{"formula": "hexagonal intermetallic MgTi₅", "sg": "No. 187", "case": "at 10 GPa", "xc": "optB88-vdW", "average volume per atom [Å3/atom]": 16.2}
{"formula": "tetragonal magnesium scandium zirconium oxide (MgSc₂ZrO)", "sg": "No. 123", "xc": "HSE", "average volume per atom [Å3/atom]": 17.9}
{"formula": "HfCo3B", "sg": "Pm-3m", "xc": "r²SCAN", "average volume per atom [Å3/atom]": 11.2}
{"formula": "orthorhombic iridium palladium silicide (IrPdSi₂)", "sg": "No. 26", "xc": "PET-OMat-S (machine-learned potential)", "average volume per atom [Å3/atom]": 14.8}
{"formula": "orthorhombic intermetallic PdNi₅", "sg": "No. 65", "xc": "MACE-MPA-0 (machine-learned potential)", "average volume per atom [Å3/atom]": 11.7}
{"formula": "tetragonal Na₂LiAsSe₄", "sg": "No. 82", "xc": "PET-OMat-S (machine-learned potential)", "average volume per atom [Å3/atom]": 26.5}
{"formula": "orthorhombic vanadium sulfide (VS)", "sg": "No. 62", "case": "+1% (001) biaxial strain", "observed": "unstrained VS (Pnma): volume = 14.11 Å³/atom (diffraction)", "xc": "vdW-DF2", "average volume per atom [Å3/atom]": 15.5}
{"formula": "trigonal intermetallic MgPd₃Ni₂", "sg": "No. 164", "xc": "PET-OMat-S (machine-learned potential)", "average volume per atom [Å3/atom]": 13.9}